Calculated properties

Calculations on LiIrGa2 in Fm-3m (+3% biaxial strain in the (001) plane) with BLYP yield a volume per atom of 15 Å³ per atom. Experimentally, unstrained LiIrGa2 (Fm-3m) has a volume of 13.53 Å³/atom (diffraction). Calculations on ordered SrAgAs0.5Sb0.5 in #187 with DFT (PBE) yield a volume per atom of 27 Å³ per atom. Calculations on TaLiS3 in #161 with DFT (PBEsol) yield a volume per atom of 19 Å³ per atom. With GFN1-xTB (tight binding), we obtain for ordered In0.25Ga0.25Al0.5P in #115 a volume per atom of 23 Å³ per atom. Calculations on Pb2Ti2P3F3 in Pmmm (-3% biaxial strain in the (001) plane) with DFT (PBEsol) yield a volume per atom of 17 Å³ per atom. With DFT (PBEsol), we obtain for IrRuNa4O6 in #5 (at a pressure of 6 GPa) a volume per atom of 11 Å³ per atom. Calculations on ZrTiSi2 in Pmmm (at 8 GPa) with DFT (PBEsol) yield a volume per atom of 15 Å³ per atom. With DFT (PBE), we obtain for TiO2 in #194 a volume per atom of 25 Å³ per atom. Experimentally, TiO2 (P42/mnm) has a volume of 10.41 Å³/atom (diffraction). With DFT (PBEsol), we obtain for HfN in #194 a volume per atom of 11 Å³ per atom. In the lab, HfN (Fm-3m) shows a volume of 11.53 Å³/atom (diffraction). Calculations on B2 HgLu with RPBE yield a volume per atom of 25 Å³ per atom. Measurements on it find a volume of 23.46 Å³/atom (diffraction). With r2SCAN+SOC, we obtain for Fe2SSe in P-6m2 (at 4 GPa) a volume per atom of 13 Å³ per atom. With SCAN, we obtain for rocksalt SnSb (biaxially strained by +3% in the (001) plane) a volume per atom of 30 Å³ per atom. In experiments on unstrained SnSb (Fm-3m), the volume is 28.79 Å³/atom (diffraction). Calculations on Cd6S5Se in #8 (biaxially strained by +3% in the (001) plane) with Stillinger-Weber (force field) yield a volume per atom of 26 Å³ per atom. With rigid-ion Morse (force field), we obtain for Sr2SnTiO6 in P4/mmm (started as P4/mmm) a volume per atom of 13 Å³ per atom. With rigid-ion Morse (force field), we obtain for LiAlO2 in P3m1 a volume per atom of 10 Å³ per atom. When LiAlO2 (P41212) is measured, the volume is 10.43 Å³/atom (345 K, diffraction). With DFT (PBE), we obtain for GaHg2Ni3 in #123 (uniaxial strain ε = -0.75% along [110]) a volume per atom of 15 Å³ per atom. Calculations on Rh2Y in #227 (biaxially strained by -0.75% in the (001) plane) with DFT (PBEsol) yield a volume per atom of 17 Å³ per atom. When unstrained Rh2Y (Fd-3m) is measured, the volume is 17.29 Å³/atom (diffraction). Calculations on Al4Sr in #139 (uniaxial strain ε = +3% along [001]) with PBE+D3(BJ) yield a volume per atom of 22 Å³ per atom. Calculations on AuGaSSe in P-6m2 with PBE+D3(BJ) yield a volume per atom of 24 Å³ per atom. Calculations on VTaO5 in #107 with DFT (PBEsol) yield a volume per atom of 17 Å³ per atom. Experimentally, VTaO5 (Pnma) has a volume of 16.19 Å³/atom (diffraction). With DFT (PBEsol), we obtain for LiPdGa2 in Fm-3m (+0.8% biaxial strain in the (001) plane) a volume per atom of 14 Å³ per atom. When unstrained LiPdGa2 (Fm-3m) is measured, the volume is 13.87 Å³/atom (diffraction). Calculations on wurtzite BN (uniaxial strain ε = -1% along [0001]) with DFT (PBEsol) yield a volume per atom of 6 Å³ per atom. In the lab, unstrained BN (F-43m) shows a volume of 5.91 Å³/atom (diffraction). With MACE-MPA-0 (machine-learned potential), we obtain for ordered In0.5Ga0.5P in #31 (biaxially strained by -0.75% in the (001) plane) a volume per atom of 24 Å³ per atom. With r2SCAN meta-GGA, we obtain for CdAs in #194 a volume per atom of 23 Å³ per atom. Calculations on RuNbO4 in P21/c with DFT (PBEsol) yield a volume per atom of 10 Å³ per atom. Calculations on ordered In0.75Ga0.25Se in #156 with PBE+D3(BJ) yield a volume per atom of 28 Å³ per atom. With DFT-LDA, we obtain for MoCaSr2O6 in #225 a volume per atom of 13 Å³ per atom. In experiments on MoCaSr2O6 (P21/c), the volume is 13.79 Å³/atom (diffraction). Calculations on GaIn3Ag3Au in #38 (biaxially strained by -2% in the (010) plane) with AM05 yield a volume per atom of 19 Å³ per atom. Calculations on ordered InSb0.75As0.25 in #156 with DFT (PBEsol) yield a volume per atom of 33 Å³ per atom. Calculations on Te-I (biaxially strained by -2% in the (0001) plane) with PET-MAD-S 1.6+D3(BJ) (machine-learned potential) yield a volume per atom of 34 Å³ per atom. In experiments on unstrained Te (P3121), the volume is 33.99 Å³/atom (diffraction). With CHGNet 0.3.0 (machine-learned potential), we obtain for Ga6GdNa in #123 (biaxially strained by -1.5% in the (110) plane) a volume per atom of 20 Å³ per atom. Calculations on Re3B in #63 (uniaxial strain ε = +3% along [010]) with DFT (PBE) yield a volume per atom of 13 Å³ per atom. In the lab, unstrained Re3B (Cmcm) shows a volume of 12.21 Å³/atom (diffraction).